Crystal & Symmetry & System & measured & Theory & Remark & Calculated VBM–CBM gap [eV] \\
\hline
NaCa$_2$BiO$_5$ & No. 71 & - & - & HSE & doubtful: two programs disagree under PBEsol & 2.95 \\
Co3Mo2Al & P4/mmm & - & - & PBEsol+SOC & - & 0.00 \\
LiF2H & R-3m & +4.5% biaxial strain in the (11-20) plane, other dimensions held & - & HSEsol & - & 9.95 \\
ordered In$_{0.3}$Ga$_{0.3}$Al$_{0.4}$P$_{0.6}$As$_{0.4}$ & No. 8 & with the lattice vectors of In$_3$Ga$_3$Al$_4$P$_6$Sb$_4$ & - & GGA-PBEsol & - & 0.32 \\
ordered Zn$_{0.2}$Hg$_{0.8}$Se$_{0.4}$Te$_{0.6}$ & No. 8 & - & - & PBE0 & - & 0.52 \\
MnCo$_7$ & No. 187 & - & - & HSE & doubtful: it relaxed to a cell whose proportions differ from the given one's by over 8% & 0.00 \\
Pd$_3$In$_2$Sn$_3$ & No. 166 & - & - & HSE & - & 0.00 \\
SnPb$_4$S$_2$Te$_3$ & No. 107 & under biaxial strain of +1.6% in the (001) plane, other dimensions fixed & - & SCAN+rVV10 & - & 0.32 \\
RbCr5S8 & C2/m & - & - & AM05 & - & 0.19 \\
CrSn$_3$ & No. 139 & - & - & optB88-vdW & - & 0.00 \\
LiRhSe$_2$ & No. 164 & 4 GPa & - & PBE0 & - & 1.96 \\
Cs2PbZn2S4 & C2/m & +1.6% biaxial strain in the (001) plane & - & HSE & - & 2.29 \\
Rb$_2$GeCl$_4$ & No. 12 & with the lattice vectors of Rb$_2$SnCl$_4$ & - & RS-DDH & - & 4.61 \\
Mg$_2$CoSn & No. 194 & under biaxial strain of +1% in the (0001) plane, other dimensions fixed & - & LDA & - & 0.00 \\
GaAl$_5$P$_4$Sb$_2$ & No. 8 & - & - & GW (G0W0 from PBE) & - & 1.35 \\
scandium niobate & No. 115 & - & ScNbO4 (monoclinic wolframite-type, P2/c): band gap = 4.8 eV (powder, UV-vis diffuse reflectance) & evGW0@r2SCAN & - & 3.23 \\
LiHg2TlS4 & I-42m & - & - & HSE & - & 1.37 \\
AlSiTe$_3$ & No. 12 & with the lattice vectors of InSiTe$_3$ & - & GW (G0W0 from r2SCAN) & - & 1.94 \\
Cd$_4$MnPd$_5$ & No. 123 & - & - & HSE & not the ground state & 0.00 \\
alpha-zinc phosphide & No. 137 & -1% equibiaxial strain in (001) & unstrained Zn3P2 (P42/nmc): band gap = 1.51 eV (300 K) & GGA-PBEsol & - & 0.23 \\
zirconium trisulfide & No. 63 & 4.5 GPa & ZrS3 (P21/m) at ambient pressure: band gap = 2.0 eV (roughly, at an unstated temperature) & revTPSS & - & 0.72 \\
In$_2$Sc$_3$BN$_6$ & No. 6 & - & - & HSE & - & 2.28 \\
C$_2$H$_6$Cd & No. 14 & - & - & HSE06+D3(BJ) & - & 4.79 \\
Ca3P2 & P63/mmc & - & - & evGW@r2SCAN & - & 3.09 \\
Zr$_3$Ge$_4$ & No. 63 & under biaxial strain of +2% in the (100) plane, other dimensions fixed & - & r²SCAN & - & 0.00 \\
Sr$_2$MgGa$_2$As$_4$ & No. 12 & +4.5% shear deformation between [100] and [010] & - & MS-PBEl & - & 0.00 \\
chalcopyrite AgAlSe2 & I-42d & +1.6% uniaxial strain along [110] & unstrained AgAlSe2 (I-42d): band gap = 2.55 eV & MS2 & - & 1.65 \\
strontium peroxide & No. 62 & +1.6% equibiaxial strain in (001) & - & TPSSh & - & 4.07 \\
monoclinic aluminium niobate & - & - & - & GGA-PBEsol & - & 3.57 \\
Zr2V3Cr & R-3m & - & - & LAK & - & 0.00 \\
nitrogen & No. 136 & 4 GPa & N2 (Pa-3): optical gap = 8.5 eV (film, 6 K, VUV absorption) & HSE06+D3 & - & 7.95 \\
VHfCN & No. 160 & +1.5% strain applied along the [1$\bar{1}$00] axis & - & rev-vdW-DF2 & - & 0.00 \\